Computed values

La2Rh4NiPdB2 (I4/mmm) | DFT-r2SCAN (remark: without LO-TO splitting) | ω_max(Γ) 576 1/cm
KO₃Cl phase II (R3m) | GLLB-SC | computed E_g (direct) 7.731 eV; vs observed: KO3Cl (P21/m): band gap = 8.0 eV (reflection and photoemission yield spectra)
Zr4TiZn (P4/mmm) | DFT-r2SCAN | lowest ω_opt(Γ) (< 0 if imaginary) 71.26 1/cm
AlBN2 (P3m1), +0.5% biaxial strain in the (0001) plane | DFT-r2SCAN | strain energy E_s 0.610 meV per atom | mean in-plane normal stress in the tension-positive convention 2.844 GPa
Hf4PbGeAs6 (I-42m) | DFT (LDA) | formation energy from the elements -0.63 eV per atom
intermetallic Pd₅In (R32) | DFT-PBEsol | formation energy from the elements -0.30 eV per atom
FeTaCSe₂ (P3m1) | rVV10 | formation energy from the elements -0.36 eV per atom
Sr₆AgN (strontium silver nitride) (C2/m) | DFT-HSE06 (remark: without LO-TO splitting) | ω_max(Γ) 270 1/cm
intermetallic TiCo₂Al₃ (P4/mmm) | PET-OMat-S (machine-learned potential) | lowest ω_opt(Γ) (< 0 if imaginary) 150.5 1/cm
Co2PtPdSi2 (P4mm), +2.25% uniaxial strain along [110], other dimensions held | PET-OMat-S (machine-learned potential) (remark: without LO-TO splitting) | ω_max(Γ) 408 1/cm
strontium pyrophosphate (C2/m) | MACE-MPA-0+D3(BJ) (machine-learned potential) | formation energy from the elements -2.98 eV per atom
Ga2AlN3 (I-4m2), at 5 GPa | GW (G0W0@r²SCAN) | computed E_g (direct) 4.246 eV; vs observed: Ga2AlN3 (alloy, P63mc): band gap = 4.09 eV (film, photoluminescence peak)
SnGe₃Pb₈ (P3m1) | DFT-r2SCAN | density 7.595 g/cm3 | nearest-neighbor distance averaged over all atoms 2.815 Å | unit-cell parameter a 4.657 Å | lattice parameter c 23.21 Å | ⟨d⟩ from the Pb site to its 4 NNs 2.896 Å
B5N3PAs (Imm2), at 2 GPa | PET-OMat-S (machine-learned potential) | cell volume per atom 8.3 Å3/atom
In₅Al₃P₈ (indium aluminum phosphide) (R3m) | HLE17 | reciprocal of the direction-averaged inverse hole effective mass 0.336 mₑ
CaHg₂Cd₂S₅ (calcium mercury cadmium sulfide) (Imm2) | DD-PBE0 | computed band gap 1.66 eV
intermetallic W₄Mo₃ (R3m) | DFT-r2SCAN | 300 K lattice-scattering resistivity in the basal plane 6.102 uOhm cm | c-axis ρ_e-ph at 300 K 6.067 uOhm cm | EPC constant λ 0.318 | electron MFP at 300 K 14.96 nm
intermetallic ScIrSn (F-43m) | MACE-MPA-0 (machine-learned potential) | cell volume per atom 21.5 Å3/atom
CsAuHgTe₂ (cesium gold mercury telluride) (Cmme) | mTASK | computed band gap 1.36 eV
Rb₂ThPbS₄ (rubidium thorium lead sulfide) (P2/m) | MACE-MPA-0+D3(BJ) (machine-learned potential) | G_VRH 19.20 GPa | Young's modulus (Voigt–Reuss–Hill average) 48.70 GPa | ν (Hill average) 0.268 | v_L (polycrystal) 3.428 km s⁻¹ | polycrystalline shear wave velocity 1.930 km s⁻¹ | Debye temperature from elastic constants 206.4 K
Li₂TeF₆ (P-31m) | DFT (LDA) | formation energy from the elements -2.69 eV per atom
Sc₃Se₂S₂ (C2/m) | N12 | N(E) within ~0.2 eV of E_F 0.289 states/eV per atom
Ta2Nb3VC3 (P3m1) | DFT-PBEsol | incompressibility 243 GPa
Sc2SnTe (R3m) | DFT (LDA) | computed band gap 0.00 eV
Sc₂InAl₂N₅ (scandium indium aluminum nitride) (C2/m), +2% (001) biaxial strain | DFT-r2SCAN (remark: without LO-TO splitting) | ω_max(Γ) 736 1/cm
Al₄N₃P (Cm) | PET-OMAD-S (machine-learned potential) | incompressibility 149 GPa
MgHg₄S₄Se (R3m), +1.6% (0001) biaxial strain | r²SCAN+D3(BJ) | strain energy E_s 3.738 meV per atom | mean in-plane normal stress in the tension-positive convention 1.461 GPa
alpha-ThSi2-type LaSi2 (I41/amd) | HISS | cell volume per atom 21.6 Å3/atom
molybdenum diboride (Pmmn) | DFT-PBEsol | N(E) within ~0.2 eV of E_F 0.199 states/eV per atom | G_VRH 219.7 GPa | Young's modulus (Voigt–Reuss–Hill average) 529.7 GPa | direction-averaged Drude plasma frequency 3.953 eV | ρ × λ (directional average) 19.15 10⁻¹⁶ Ω m² | ν (Hill average) 0.205; vs observed: MoB2 (phase not stated): Young's modulus = 569 GPa
wurtzite cadmium sulphide, -2% strain applied along the [11-20] axis | DFT-PBEsol | strain energy E_s 1.699 meV per atom | stress along the uniaxial loading direction (positive for tension) -1.004 GPa
W₆Pb₂GeP₃ (Cmm2) | DFT-r2SCAN | formation energy from the elements 0.23 eV per atom
zirconium(IV) nitride (R-3m) | DFT-PBEsol | formation energy from the elements -1.64 eV per atom